Computed values

delta3-MoN, -1.5% biaxial strain in the (0001) plane / PET-OMAD-S (machine-learned potential) / mean atomic volume 10 Å^3/atom; vs experimental value: unstrained MoN (P63mc): volume 10.01 Å³/atom (diffraction)
Cu2MgO4Si in P-3m1, trigonal / DFT-PBE / mean atomic volume 11 Å^3/atom
Ru3Si2Y in P6/mmm, hexagonal, -1% biaxial strain in the (0001) plane / DFT-PBEsol / mean atomic volume 16 Å^3/atom
Ti2CO2 in I-4m2 / MACE-MPA-0 (machine-learned potential) / mean atomic volume 16 Å^3/atom
Hg3In2Pt3 in Pm, monoclinic / PET-OMat-S (machine-learned potential) / mean atomic volume 21 Å^3/atom
Al2B3GaSb6 in P3m1, trigonal / DFT-r2SCAN / mean atomic volume 23 Å^3/atom
L11 CuPt / EAM (force field) / mean atomic volume 13 Å^3/atom
beta-quartz O2Si, +2% biaxial strain in the (10-10) plane / BKS (force field) / mean atomic volume 14 Å^3/atom; vs experimental value: unstrained O2Si (P6222): volume 13.23 Å³/atom (diffraction)
AlGaIn2S6 in P-6m2, hexagonal / DFT-PBE / mean atomic volume 22 Å^3/atom
HgY in Pm-3m, cubic / PET-OMAD-S (machine-learned potential) / mean atomic volume 25 Å^3/atom; vs experimental value: volume 24.92 Å³/atom (diffraction)
KNa5S6 in Amm2 / PET-MAD-S 1.6 (machine-learned potential) / mean atomic volume 24 Å^3/atom
AsGa2In3P4 in R3m, rhombohedral / PET-MAD-S 1.6 (machine-learned potential) / mean atomic volume 24 Å^3/atom
AlB2-type B2Hf in P6/mmm, hexagonal, at 4 GPa / DFT-PBEsol / mean atomic volume 10 Å^3/atom; vs experimental value: B2Hf (P6/mmm) at ambient pressure: volume 9.90 Å³/atom (diffraction)
MgGeN2 in P21/c / PET-OMAD-S (machine-learned potential) / mean atomic volume 12 Å^3/atom
Ge5Sn in P3m1 / DFT-PBEsol / mean atomic volume 25 Å^3/atom
La3YO6 in R-3, -3% biaxial strain in the (0001) plane / MACE-MPA-0 (machine-learned potential) / mean atomic volume 17 Å^3/atom
Si2TiZr in P21/m, monoclinic, -1.5% biaxial strain in the (100) plane / DFT-PBEsol / mean atomic volume 16 Å^3/atom
Rh3PtNi2Al6 in P4mm, -1.5% biaxial strain in the (001) plane / AM05 / mean atomic volume 13 Å^3/atom
Hf2S2SeTe in P3m1, trigonal, -1.2% biaxial strain in the (0001) plane / rev-vdW-DF2 / mean atomic volume 24 Å^3/atom
Co3NiSi8 in C2/m, monoclinic, +0.5% biaxial strain in the (001) plane / GFN1-xTB (tight binding) / mean atomic volume 14 Å^3/atom
AgAu2Sn3 in R-3c, rhombohedral / DFT-PBEsol / mean atomic volume 23 Å^3/atom
HfO8Ti3 in P2, monoclinic, -1% uniaxial strain along [001] / DFT-PBEsol / mean atomic volume 11 Å^3/atom
B2 LiMg in Pm-3m / DFT-PBEsol / mean atomic volume 20 Å^3/atom
F12GaRb4V in P-3m1, trigonal / PET-MAD-S 1.6 (machine-learned potential) / mean atomic volume 16 Å^3/atom